DFT results

2H-SiGe, (0001) biaxial strain, ε = +3.6% by LDA -> volume 21.9 Å3/atom
Cr2WMoN4 (space group Cm) by GGA-PBE -> volume 9.2 Å3/atom
KLaTi2O6 (space group Amm2), 4 GPa by GGA-PBEsol -> volume 11.5 Å3/atom
monoclinic HfO2 (space group P21/c) by GGA-PBE -> volume 11.7 Å3/atom [lab value: volume = 11.53 Å³/atom (diffraction)]
PtNiGeSi (space group Pmc21) by MACE-MPA-0 (machine-learned potential) -> volume 14.5 Å3/atom
CuGaSeTe (space group I212121) by r²SCAN -> volume 24.5 Å3/atom
HfZr5N6 (space group P2/m), (001) biaxial strain, ε = +2.4% by GGA-PBEsol -> volume 12.1 Å3/atom
Mn2IrPd (space group P4/mmm) by GGA-PBE (remark: not the ground state) -> volume 14.7 Å3/atom
NaCl-type yttrium monosulfide by GGA-PBE -> volume 21.1 Å3/atom [lab value: volume = 20.65 Å³/atom (diffraction)]
MgGa2SiO6 (space group P-6m2), at 3 GPa by GGA-PBEsol -> volume 9.8 Å3/atom
TiSiC2 (space group P-4m2) by GGA-PBE -> volume 11.9 Å3/atom
CdSn3S4 (space group P4mm) by rev-vdW-DF2 -> volume 24.8 Å3/atom